Calculated properties

hcp Gd [P63/mmc] by r2SCAN+rVV10 => effective isotropic shear modulus μ 26.1 GPa, polycrystalline Young's modulus E 63.9 GPa, Poisson's ratio (polycrystalline average) 0.225, stiffness matrix element C11 77.8 GPa, stiffness matrix element C12 27.0 GPa, stiffness matrix element C13 15.0 GPa; vs experiment: shear modulus 21.8 GPa (hexagonal), Young's modulus 56 GPa, Poisson's ratio 0.259 (hcp, 300 K), C11 66.7 GPa (hcp, single crystal, 298 K), C12 25.6 GPa (single crystal), C13 20.73 GPa (single crystal, 300 K)
Nd3Ni13B2 [P6/mmm] by RPBE => unit-cell edge length a 5.087 angstrom, c-axis lattice parameter 11.048 angstrom; vs experiment: a = 5.023 Å (298 K)
SrAl2O4 [P21] by r2SCAN+D3 => calculated energy band gap 4.99 eV; vs experiment: band gap 6.5 eV
delafossite LaCuO2 [R-3m] by rVV10 (remark: without LO-TO splitting) => highest Γ-point phonon frequency 624 1/cm; vs experiment: highest zone-centre phonon 652 cm⁻¹ (3-layer polytype, powder, Raman)
rock-salt YbSe by SCAN => bulk modulus B 59 GPa; vs experiment: bulk modulus 61 GPa
RbPSe6 [Pca21] by vdW-DF-cx => unit-cell edge length a 11.782 angstrom, unit-cell parameter b 6.761 angstrom, c-axis lattice parameter 11.175 angstrom; vs experiment: a = 11.776, b = 6.858, c = 11.46 Å (293 K, diffraction, on the paper's own axes)
red bronze KMo3O9 [C2/m] by vdW-DF-cx => E_form -2.08 eV atom⁻¹
double perovskite Cs2NaBiCl6, at the r2SCAN+rVV10 geometry by TASK => calculated energy band gap 5.20 eV; vs experiment: optical gap 3.42 eV (UV-vis absorption)